manganese disilicide (MnSi2) (space group P6222)
functional: r²SCAN
density: 5.36 g/cm³
energy above competing phases: 103 meV/atom
cohesive energy: 4.32 eV/atom
states at Fermi level: 0.27 per eV per atom
experiment: MnSi2 (phase not stated): density 5.24 g/cm³ (286 K)

lithium aluminum oxide (LiAlO2) (space group Pmmn)
functional: r²SCAN
shear modulus: 123 GPa
Young's modulus: 294 GPa

Na2Li6Ti12B32I (space group R-3m)
functional: r²SCAN
magnetic moment: 0.00 μB/atom

tetragonal platinum(II) sulfide
functional: r2SCANh
calculated band gap: 1.54 eV
experiment: band gap 1.4 eV (powder, diffuse reflectance)

aluminum oxide (Al2O3) (space group C2/c)
functional: GGA-PBEsol
density: 3.62 g/cm³
energy above competing phases: 44 meV/atom
experiment: Al2O3 (phase not stated): density 4 g/cm³ (300 K)

Zn3OF4 (space group Cmcm)
functional: r2SCAN+rVV10
magnetic moment: 0.00 μB/atom

ThMo6Te8 (space group R-3)
functional: r²SCAN
density: 8.04 g/cm³
energy above competing phases: 47 meV/atom
cohesive energy: 4.31 eV/atom

EuCo2P2 (space group I4/mmm)
functional: r²SCAN
calculated band gap: 0.00 eV
experiment: band gap 0 eV (a metal, no gap)

Pt2Al3 (space group P-3m1)
functional: r²SCAN
bulk modulus: 169 GPa

Li3HgZn2In3S9 (space group Cm)
functional: r²SCAN
volume: 19.9 Å³/atom

AgMg2InTe4 (space group P-42m)
functional: r²SCAN
magnetic moment: 0.00 μB/atom

ZnPt3O7 (space group R-3)
functional: r²SCAN
bulk modulus: 108 GPa

Mg3Nb6O11 (space group P-3m1)
functional: HSE
calculated least direct gap: 1.69 eV

Li2MgSiTe4 (space group I-4)
functional: r2SCAN+rVV10
magnetic moment: 0.00 μB/atom

CsSrHf6N9 (space group C2)
functional: r²SCAN
formation energy: -1.67 eV/atom

Li8PbCd3Sn4S15 (space group Pm)
functional: r²SCAN
density: 3.52 g/cm³
cohesive energy: 3.40 eV/atom